Within HSE06, tetragonal Sc$_4$CNO$_2$(100) [I4/mmm] (t$_{film}$ = 6.7 Å) (remark: doubtful: it includes the strain energy of another functional's geometry) is found to have a γ$_{surf}$ of 1.20 J m⁻².
Within PBEsol, orthorhombic Sr$_4$CdInSn$_2$ [Pmm2] is found to have an electronic DOS in a window of about ±0.4 eV centered on the Fermi energy of 0.658 states/eV per atom.
Within r2SCAN, iron at the tin position (next to 3 S, 2 Se and 1 Te) in monoclinic Sn$_4$S$_3$Se$_2$Te$_3$ [Cm] (1 of 8 replaced) is found to have an electronic DOS in a window of about ±0.4 eV centered on the Fermi energy of 0.222 states/eV per atom, a spin polarization ratio near the Fermi energy of -9.93 %, a net magnetic moment of the simulation cell (spin only) of 1.116 μ_B and a largest on-site spin moment of 1.519 μ_B.
rhombohedral LaZrN$_2$ [R$\bar{3}$m] was studied in PBEsol, where its electronic DOS in a window of about ±0.4 eV centered on the Fermi energy equals 0.275 states/eV per atom.
Copper at the rhodium position in tetragonal FeIr$_9$Rh$_2$ [P4/mmm] (1 of 8 replaced) was studied in r2SCAN, where its electronic DOS in a window of about ±0.4 eV centered on the Fermi energy equals 0.998 states/eV per atom, its spin polarization ratio near the Fermi energy equals 8.60 % and its largest on-site spin moment equals 3.272 μ_B.
Within r2SCAN, hexagonal Y$_6$GaSn$_2$(10$\bar{1}$0) [P$\bar{6}$2m] (t$_{film}$ = 21.3 Å) is found to have a WF of 2.95 eV.
orthorhombic RbNaCdTeSe [Ama2] was studied in PBEsol, where its theoretical energy band gap equals 1.40 eV.
Within AM05, antimony at the sulfur position (next to 2 Pb and 4 Sn) in orthorhombic SnPbS$_2$ [Pmmm] (1 of 12 replaced) (remark: doubtful: it includes the strain energy of another functional's geometry) is found to have a ΔE$_{sub}$ of 1.41 eV.
Within PBEsol, hexagonal SrAgBi(11$\bar{2}$0) [P6$_3$mc] (t$_{film}$ = 9.8 Å) is found to have a γ$_{surf}$ of 0.69 J m⁻².
Within LDA, the (0001) surface of Pt3Te2 [R32] (10.6 Å film) (remark: doubtful: it includes the strain energy of another functional's geometry) is found to have a γ$_{surf}$ of 1.20 J m⁻².
In the lab, undoped SnS2 (2H) shows a band gap of 2.18 eV. Ca substituting for Sn (site 2 of 2) in SnS2 [R-3m] (1 in 12) was studied in HSE06+D3(BJ) (remark: doubtful: the cell, or its vacuum, may be too small for this result), where its theoretical largest gap near E$_F$ equals 0.851 eV, its theoretical gap between the highest occupied and lowest unoccupied levels equals 0.810 eV and its largest on-site spin moment equals 0.390 μ_B.
In experiments on HgSe (F-43m), the volume is 28.15 Å³/atom (diffraction). orthorhombic mercury selenide [Pmn2$_1$] was studied in PBEsol, where its volume equals 26.7 Å3/atom.
Within SOGGA, perovskite manganese titanate(001) (t$_{film}$ = 10.2 Å) (remark: not the ground state) is found to have a largest on-site spin moment of 4.407 μ_B.
tetragonal TaGa$_2$Al(100) [I4/mmm] (t$_{film}$ = 11.4 Å) was studied in HSE03, where its WF equals 4.29 eV.
A neutral mercury-site vacancy (next to 1 S, 1 Se and 2 Te) in triclinic Hg$_4$SSe$_2$Te [P1] (32-atom cell, μ$_i$ = μ$_i$(pure element)) was studied in MS1 (remark: doubtful: it includes the strain energy of another functional's geometry), where its E$_{form}$ equals 1.75 eV.
Within HSE06, rhombohedral Co$_2$AgCu [R3m] is found to have a theoretical energy band gap of 0.00 eV.
Cs4Rb4ZnHgBi4 [C2/m] was studied in r2SCAN+SOC, where its E$_{form}$ equals -0.52 eV per atom.
Within r2SCAN, ScGe [P21/m] is found to have a volume of 19.1 Å3/atom.
The (11-20) surface of Hf2PtNiSi2 [R3m] (10.4 Å film) was studied in r2SCAN+rVV10, where its electron affinity χ equals 4.09 eV.
Within mBEEF, tetragonal Ba$_2$InO$_4$(100) [I4/mmm] (t$_{film}$ = 10.5 Å) (remark: doubtful: it includes the strain energy of another functional's geometry) is found to have a γ$_{surf}$ of 0.73 J m⁻².
Phosphorus at the sulfur position (site 4 of 5) in triclinic W$_3$MoS$_5$Te$_3$ [P1] (1 of 10 replaced) was studied in PET-MAD-S 1.6+D3(BJ) (machine-learned potential), where its ΔE$_{sub}$ equals 1.01 eV.
Within PET-OMat-S (machine-learned potential), orthorhombic LaPt$_2$Ge [Cmcm] is found to have a volume of 20.9 Å3/atom.
Within r2SCAN, Ge substituting for Co in CuCoGaO4 [Imma] (1 in 4) (remark: not the ground state; doubtful) is found to have a ΔE$_{sub}$ of -1.71 eV.
Within r2SCAN, Pb substituting for Ga (8-fold site) in La2YPt4Ga3 [C222] (1 in 9) is found to have an electronic DOS in a window of about ±0.4 eV centered on the Fermi energy of 0.594 states/eV per atom.
Within r2SCAN+SOC, tetragonal Sc$_3$Zn$_2$Ga(110) [P4/mmm] (t$_{film}$ = 7.0 Å) is found to have a WF of 4.01 eV.
Bi substituting for As in chalcopyrite ZnGeAs2 [I-42d] (1 in 16) was studied in MACE-MPA-0 (machine-learned potential), where its ΔE$_{sub}$ equals 1.01 eV.
Within r2SCAN+rVV10, Ga substituting for In (site 2 of 2) in In2Al5As5Sb2 [Cm] (1 in 6) is found to have a theoretical largest gap near E$_F$ of 0.880 eV and a theoretical gap between the highest occupied and lowest unoccupied levels of 0.880 eV.
Within PET-OMat-S (machine-learned potential), TlSe-type InGaTe$_2$(100) (t$_{film}$ = 12.4 Å) is found to have a γ$_{surf}$ of 0.11 J m⁻².
Within SOGGA, a neutral silver-on-platinum antisite (site 2 of 3) in tetragonal Pt$_5$AgZn$_4$ [P4/mmm] (40-atom supercell) is found to have an electronic DOS in a window of about ±0.4 eV centered on the Fermi energy of 0.270 states/eV per atom.
BeZn3S2Se2 [R3m] was studied in HSE03, where its theoretical smallest direct gap equals 2.687 eV.
TmZnSn2 [P4/nmm] was studied in HSE06, where its electronic DOS in a window of about ±0.2 eV centered on the Fermi energy equals 0.422 states/eV per atom, its spin polarization ratio near the Fermi energy equals -11.61 % and its largest on-site spin moment equals 1.136 μ_B.
Sc4FeCu3 [Pmmm] was studied in r2SCAN, where its electronic DOS in a window of about ±0.4 eV centered on the Fermi energy equals 0.664 states/eV per atom.